Calculated properties

Q: What does GGA-PBEsol give for rhombohedral InAlGa2O6 in R3 (under 4 GPa pressure)?
A: The a-axis lattice constant is 5.042 angstrom, the c-axis lattice parameter is 13.47 angstrom, the ρ is 6.336 g/cm^3, the average nearest-neighbour interatomic distance is 1.921 angstrom, the minimum first-shell coordination distance d_min of In is 2.070 angstrom and the first-shell In bond distance (max.) is 2.273 angstrom.

Task: estimate the GGA-PBEsol result for ilmenite-type manganese metastannate.
Answer: a-axis lattice constant 5.360 angstrom, c-axis lattice parameter 14.40 angstrom, ρ 6.163 g/cm^3 and average nearest-neighbour interatomic distance 2.064 angstrom
When it is measured, a = 5.359, c = 14.505 Å (diffraction).

Task: estimate the r²SCAN result for monoclinic W2CdMgO8 in P2.
Answer: a-axis lattice constant 4.859 angstrom, b-axis lattice constant 5.810 angstrom, c-axis lattice parameter 5.032 angstrom, ρ 7.395 g/cm^3, average nearest-neighbour interatomic distance 1.896 angstrom and β (conventional cell) 91.15 degrees

Task: estimate the GGA-PBE result for SnCSi6 in R3m (+1% biaxial strain in the (0001) plane).
Answer: a-axis lattice constant 7.597 angstrom, c-axis lattice parameter 9.294 angstrom, ρ 3.209 g/cm^3, average nearest-neighbour interatomic distance 2.187 angstrom, minimum first-shell coordination distance d_min of C 2.039 angstrom and first-shell C bond distance (max.) 2.039 angstrom

Q: What does r²SCAN give for monoclinic V3TiO8 in Cm (ε_biax = -1.2% in the (001) plane)?
A: The a-axis lattice constant is 11.88 angstrom, the b-axis lattice constant is 3.663 angstrom, the c-axis lattice parameter is 6.502 angstrom, the ρ is 4.024 g/cm^3, the average nearest-neighbour interatomic distance is 1.807 angstrom and the minimum first-shell coordination distance d_min of V is 1.669 angstrom.

Task: estimate the GGA-PBE result for AlB2-type MgB2 in P6/mmm.
Answer: a-axis lattice constant 3.076 angstrom, c-axis lattice parameter 3.514 angstrom, ρ 2.649 g/cm^3, average nearest-neighbour interatomic distance 2.017 angstrom, minimum first-shell coordination distance d_min of Mg 2.498 angstrom and first-shell Mg bond distance (max.) 2.498 angstrom
Measurements on it find a = 3.086, c = 3.524 Å (hexagonal AlB2-type, ceramic, X-ray diffraction) and a density of 2.62 g/cm³ (AlB2 type, powder, directly measured).

Task: estimate the GGA-PBEsol result for tetragonal MgNaKF4 in I4mm.
Answer: a-axis lattice constant 3.922 angstrom, c-axis lattice parameter 12.51 angstrom, ρ 2.802 g/cm^3, average nearest-neighbour interatomic distance 2.102 angstrom, minimum first-shell coordination distance d_min of K 2.435 angstrom and first-shell K bond distance (max.) 2.779 angstrom

Q: What does GGA-PBE give for triclinic VNbZnCdO7 in P1 (ε_biax = -1% in the (001) plane)?
A: The a-axis lattice constant is 5.310 angstrom, the b-axis lattice constant is 5.375 angstrom, the c-axis lattice parameter is 5.958 angstrom, the ρ is 4.535 g/cm^3, the average nearest-neighbour interatomic distance is 1.826 angstrom and the minimum first-shell coordination distance d_min of Nb is 1.854 angstrom.

Q: What does r2SCAN+D3(BJ) give for trigonal InScTe3 in P3m1?
A: The a-axis lattice constant is 4.333 angstrom, the c-axis lattice parameter is 10.66 angstrom, the ρ is 5.201 g/cm^3 and the average nearest-neighbour interatomic distance is 2.804 angstrom.

Task: estimate the PBE+D3(BJ) result for monoclinic CdGeI4 in Pm (-1.5% uniaxial strain parallel to [010]).
Answer: a-axis lattice constant 7.327 angstrom, b-axis lattice constant 4.172 angstrom, c-axis lattice parameter 20.68 angstrom, ρ 5.458 g/cm^3, average nearest-neighbour interatomic distance 2.993 angstrom and minimum first-shell coordination distance d_min of I 2.990 angstrom

Task: estimate the GGA-PBEsol result for trigonal Zn3Cd3SSe5 in P3m1.
Answer: a-axis lattice constant 4.092 angstrom, c-axis lattice parameter 20.42 angstrom, ρ 5.385 g/cm^3 and average nearest-neighbour interatomic distance 2.489 angstrom

Q: What does r2SCAN+D3(BJ) give for TaPI in P-6m2 (P-6m2 order with 30% unlike pairs)?
A: The a-axis lattice constant is 3.555 angstrom, the c-axis lattice parameter is 12.10 angstrom, the ρ is 8.496 g/cm^3 and the average nearest-neighbour interatomic distance is 2.663 angstrom.

Task: estimate the GGA-PBEsol result for monoclinic Mo2LiNaO4 in C2/m (ε_biax = -1.6% in the (100) plane).
Answer: a-axis lattice constant 11.21 angstrom, b-axis lattice constant 2.766 angstrom, c-axis lattice parameter 4.989 angstrom, ρ 6.188 g/cm^3, average nearest-neighbour interatomic distance 2.081 angstrom and minimum first-shell coordination distance d_min of O 2.033 angstrom

Q: What does rev-vdW-DF2 give for trigonal W2Ta2Se5Te3 in P3m1?
A: The a-axis lattice constant is 3.461 angstrom, the c-axis lattice parameter is 26.69 angstrom, the ρ is 9.042 g/cm^3, the average nearest-neighbour interatomic distance is 2.627 angstrom, the minimum first-shell coordination distance d_min of Se is 2.568 angstrom and the first-shell Se bond distance (max.) is 2.609 angstrom.

Task: estimate the GGA-PBEsol result for trigonal GaInSc2O6 in P-3m1 (ε_biax = +0.8% in the (0001) plane).
Answer: a-axis lattice constant 3.387 angstrom, c-axis lattice parameter 12.32 angstrom, ρ 5.027 g/cm^3, average nearest-neighbour interatomic distance 2.064 angstrom, minimum first-shell coordination distance d_min of O 1.956 angstrom and first-shell O bond distance (max.) 2.218 angstrom

Task: estimate the GGA-PBEsol result for trigonal Be2HgCdS4 in P3m1 (-0.75% uniaxial strain parallel to [0001]).
Answer: a-axis lattice constant 3.741 angstrom, c-axis lattice parameter 12.65 angstrom, ρ 4.973 g/cm^3, average nearest-neighbour interatomic distance 2.225 angstrom, minimum first-shell coordination distance d_min of Cd 2.457 angstrom and first-shell Cd bond distance (max.) 2.470 angstrom

Q: What does PBE+U give for purpurite (manganic phosphate)?
A: The a-axis lattice constant is 8.612 angstrom, the b-axis lattice constant is 6.661 angstrom and the c-axis lattice parameter is 4.817 angstrom.

Q: What does GGA-PBEsol give for rhombohedral TiHfCd2O6 in R3 (ε_biax = -1% in the (0001) plane)?
A: The a-axis lattice constant is 5.383 angstrom, the c-axis lattice parameter is 14.11 angstrom, the ρ is 7.700 g/cm^3, the average nearest-neighbour interatomic distance is 2.013 angstrom, the minimum first-shell coordination distance d_min of Cd is 2.190 angstrom and the first-shell Cd bond distance (max.) is 2.486 angstrom.

Q: What does GGA-PBE give for γ-molybdenum monocarbide?
A: The a-axis lattice constant is 2.917 angstrom, the c-axis lattice parameter is 2.828 angstrom, the ρ is 8.605 g/cm^3, the average nearest-neighbour interatomic distance is 2.199 angstrom, the minimum first-shell coordination distance d_min of Mo is 2.199 angstrom and the first-shell Mo bond distance (max.) is 2.199 angstrom.
Experimentally, it has a = 2.9, c = 2.82 Å (γ, WC type, phase in sintered diamond-Mo composite, X-ray diffraction) and a density of 8.65 g/cm³ (γ, hexagonal).

Task: estimate the r²SCAN result for BaSe3 in P-421m (+0.75% biaxial strain in the (001) plane).
Answer: a-axis lattice constant 7.410 angstrom, c-axis lattice parameter 4.260 angstrom, ρ 5.314 g/cm^3, average nearest-neighbour interatomic distance 2.635 angstrom, minimum first-shell coordination distance d_min of Ba 3.391 angstrom and first-shell Ba bond distance (max.) 4.260 angstrom
When unstrained BaSe3 (BaS3 type, P-421m) is measured, the density is 5.52 g/cm³ (X-ray powder diffraction). When unstrained BaSe3 (P-421m) is measured, a = 7.287, c = 4.252 Å (single crystal, single-crystal X-ray diffraction).

Task: estimate the GGA-PBE result for Co3Ni2Si10 in C2/m (+1.5% uniaxial strain along [010]).
Answer: a-axis lattice constant 12.59 angstrom, b-axis lattice constant 3.857 angstrom, c-axis lattice parameter 9.278 angstrom, ρ 4.888 g/cm^3, average nearest-neighbour interatomic distance 2.312 angstrom and minimum first-shell coordination distance d_min of Ni 2.331 angstrom

Q: What does PBE+U give for GdFe6Tl6 in Immm?
A: The a-axis lattice constant is 5.465 angstrom, the b-axis lattice constant is 9.387 angstrom and the c-axis lattice parameter is 9.512 angstrom.

Q: What does r²SCAN give for orthorhombic Ru3MoZr2Si3 in Amm2 (-1% uniaxial strain parallel to [100])?
A: The a-axis lattice constant is 3.684 angstrom, the b-axis lattice constant is 11.03 angstrom, the c-axis lattice parameter is 6.720 angstrom, the ρ is 8.103 g/cm^3, the average nearest-neighbour interatomic distance is 2.528 angstrom and the minimum first-shell coordination distance d_min of Si is 2.384 angstrom.

Q: What does PBE+U give for NaV7O12 in R-3?
A: The a-axis lattice constant is 10.95 angstrom and the c-axis lattice parameter is 6.098 angstrom.

Task: estimate the GGA-PBEsol result for rhombohedral ZnBeS2 in R3m.
Answer: a-axis lattice constant 3.606 angstrom, c-axis lattice parameter 17.76 angstrom, ρ 3.451 g/cm^3, average nearest-neighbour interatomic distance 2.151 angstrom, minimum first-shell coordination distance d_min of Zn 2.269 angstrom and first-shell Zn bond distance (max.) 2.303 angstrom

Q: What does GGA-PBE give for beta-NaS in P63/mmc?
A: The a-axis lattice constant is 4.507 angstrom, the c-axis lattice parameter is 10.28 angstrom, the ρ is 2.022 g/cm^3, the average nearest-neighbour interatomic distance is 2.538 angstrom, the minimum first-shell coordination distance d_min of S is 2.169 angstrom and the first-shell S bond distance (max.) is 2.169 angstrom.
As measured, NaS (P63/mmc) has a = 4.494, c = 10.228 Å (β, Li2O2 type, X-ray diffraction) and a density of 2.05 g/cm³ (β, Li2O2 type).

Q: What does GGA-PBEsol give for tetragonal MnTe (manganese(II) telluride) in I-4m2 (under 1.5 GPa pressure)?
A: The a-axis lattice constant is 4.366 angstrom, the ρ is 5.357 g/cm^3, the average nearest-neighbour interatomic distance is 2.640 angstrom, the minimum first-shell coordination distance d_min of Te is 2.640 angstrom, the first-shell Te bond distance (max.) is 2.640 angstrom and the relative volume change is -3.369 %.
In experiments on MnTe (hexagonal, P63/mmc) at ambient pressure, the density is 6 g/cm³ (298 K).

Q: What does rev-vdW-DF2 give for CdGe2I6 in P-3m1?
A: The a-axis lattice constant is 4.244 angstrom, the c-axis lattice parameter is 20.72 angstrom, the ρ is 5.236 g/cm^3, the average nearest-neighbour interatomic distance is 3.016 angstrom, the minimum first-shell coordination distance d_min of Ge is 3.019 angstrom and the first-shell Ge bond distance (max.) is 3.021 angstrom.

Task: estimate the PBE+U result for monoclinic MnV2Cu3O6 in C2/m.
Answer: a-axis lattice constant 5.486 angstrom, b-axis lattice constant 9.122 angstrom, c-axis lattice parameter 5.994 angstrom and β (conventional cell) 106.2 degrees

Q: What does GGA-PBE give for Na3Ag2Cl5 in C2/m (+0.75% uniaxial strain along [001])?
A: The a-axis lattice constant is 13.12 angstrom, the b-axis lattice constant is 4.017 angstrom, the c-axis lattice parameter is 9.864 angstrom, the ρ is 3.392 g/cm^3, the average nearest-neighbour interatomic distance is 2.817 angstrom and the minimum first-shell coordination distance d_min of Ag is 2.816 angstrom.

Task: estimate the r²SCAN result for Hf5C4N in R-3m (+2.4% biaxial strain in the (0001) plane).
Answer: a-axis lattice constant 3.342 angstrom, c-axis lattice parameter 39.44 angstrom, ρ 12.46 g/cm^3, average nearest-neighbour interatomic distance 2.304 angstrom, minimum first-shell coordination distance d_min of N 2.358 angstrom and first-shell N bond distance (max.) 2.358 angstrom

Q: What does GGA-PBE give for tetragonal MnCu3Sb2 in P4mm?
A: The a-axis lattice constant is 4.038 angstrom, the c-axis lattice parameter is 6.309 angstrom, the ρ is 7.896 g/cm^3 and the average nearest-neighbour interatomic distance is 2.653 angstrom.